Simulation summary

Task: estimate the PBEsol result for cubic zirconium nitride (110) (film 16.3 angstroms in thickness) (remark: doubtful: it includes the strain energy of another functional's geometry).
Answer: surface formation energy 2.85 J m-2

Q: What does PET-OMAD-S (machine-learned potential) give for a Sb atom occupying a Ge lattice site (Sb_Ge) in ordered NiGe0.25Si0.75 (R3, rhombohedral) (on 1 of 4 sublattice sites)?
A: The energy of substitution is 1.54 eV.

Q: What does HSE06@PBE give for a sheet of Sb2Se2Te (R3m) (2 layers) (remark: doubtful)?
A: The electron affinity is 4.05 eV.

Task: estimate the PBE result for a neutral vacant O site (Va_O) (site 3 of 6) in ordered Hf0.25Zr0.75O2 (Amm2, orthorhombic) (supercell of 24 atoms).
Answer: maximum host-atom displacement Δr_max 0.110 Å

Task: estimate the PBEsol result for ordered Sc0.5Al0.5N (11-20) (R-3m, rhombohedral) (film 9.1 angstroms in thickness).
Answer: electron affinity 2.95 eV

Task: estimate the PBEsol result for the (11-20) surface of rhombohedral Al4C3 (R-3m) (8.3 Å film).
Answer: electron affinity 3.86 eV

Task: estimate the LDA result for a sheet of SnPtSe4 (under -2% of biaxial strain in its plane).
Answer: IP 5.48 eV

Q: What does PBE give for a neutral vacant Ga site (Va_Ga) in ordered InGa0.5Al0.5O3 (R3, rhombohedral) (supercell of 40 atoms)?
A: The M_tot per cell is 2.999 μB and the maximum site-projected spin moment is 0.377 μB.

Q: What does revTPSS give for a N atom occupying a C lattice site (N_C) (next to 1 Si and 3 Ti) in TiSiC2 (R3m, rhombohedral) (doped with 6.25% nitrogen) (remark: doubtful)?
A: The M_tot per cell is 0.261 μB and the maximum site-projected spin moment is 0.034 μB.

Task: estimate the PBEsol result for MgAl2Si2 (11-20) (P-3m1, trigonal) (film 8.1 angstroms in thickness).
Answer: nearest-neighbor distance averaged over all atoms 2.540 Å, slab thickness between the outermost nuclei 6.504 Å and minimum distance between any two atoms 2.477 Å

Task: estimate the SCAN result for ordered Sn0.1Ge0.1Si0.8C (Pm, monoclinic) (remark: doubtful: it includes the strain energy of another functional's geometry).
Answer: E_form -0.08 eV atom⁻¹

Task: estimate the r²SCAN result for half-Heusler YAuSn (F-43m, cubic).
Answer: volume 25.1 Å³/atom
In the lab, YAuSn (P63mc) shows a volume of 22.87 Å³/atom (diffraction).

Q: What does PBEsol give for the (010) surface of Al6P4SbAs (Cm) (11.9 Å film)?
A: The electron affinity is 4.53 eV.

Q: What does LDA give for PdTeSe (11-20) (P3m1, trigonal) (film 9.8 angstroms in thickness)?
A: The work function φ is 4.92 eV.

Task: estimate the r²SCAN result for a Ta atom occupying a W lattice site (Ta_W) (site 1 of 3) in ordered W0.75Mo0.25O3 (P4, tetragonal) (on 1 of 6 sublattice sites) (remark: doubtful: the moment doesn't fit the electron count, so bands are partly filled on this k-mesh).
Answer: calculated largest energy gap near the Fermi level 0.407 eV and calculated energy separation between the highest filled and lowest empty states 0.000 eV

Task: estimate the PBEsol result for Ga substituting for Zn (site 4 of 5) in Zn5S3Se2 (R3m) (6.67% Ga) (remark: doubtful: the moment doesn't fit the electron count, so bands are partly filled on this k-mesh).
Answer: M_tot per cell 0.875 μB and maximum site-projected spin moment 0.212 μB

Q: What does PBEsol give for a freestanding sheet of HgGeBr3Cl3 (remark: doubtful)?
A: The electron affinity is 5.06 eV.

Q: What does PBE give for rutile hafnia (001) (film 6.4 angstroms in thickness)?
A: The IP is 6.41 eV.

Q: What does PBE+D3 give for BeGeAsP (I212121, orthorhombic)?
A: The hole conductivity effective mass (directional harmonic mean) is 0.201 mₑ.

Task: estimate the PBE+rVV10L result for a freestanding sheet of HfZr2Se5Te (Cm, monoclinic) (2L) (remark: doubtful: the average over energy may be far from the value at the Fermi level itself, and can even change the other way).
Answer: mean density of states in a window of roughly ±0.2 eV centred on EF 0.136 states/eV per atom

Q: What does SevenNet-0 (machine-learned potential) give for the (11-20) surface of Ga3Al2Sb5 (R3m) (6.6 Å film)?
A: The surface formation energy is 0.39 J m-2.

Q: What does LDA give for TaSi (P63/mmc, hexagonal)?
A: The length of lattice vector a is 4.338 Å, the lattice constant c is 4.926 Å, the density is 8.649 g/cm^3, the nearest-neighbor distance averaged over all atoms is 2.463 Å and the minimum distance between any two atoms is 2.463 Å.

Task: estimate the LDA result for a freestanding sheet of AgSb2AlSe5 (P3m1, trigonal) (1L nanosheet).
Answer: mean density of states in a window of roughly ±0.2 eV centred on EF 0.229 states/eV per atom

Task: estimate the PBEsol result for Au2CuSn3 (P-3m1, trigonal).
Answer: C33 168.1 GPa and C44 41.80 GPa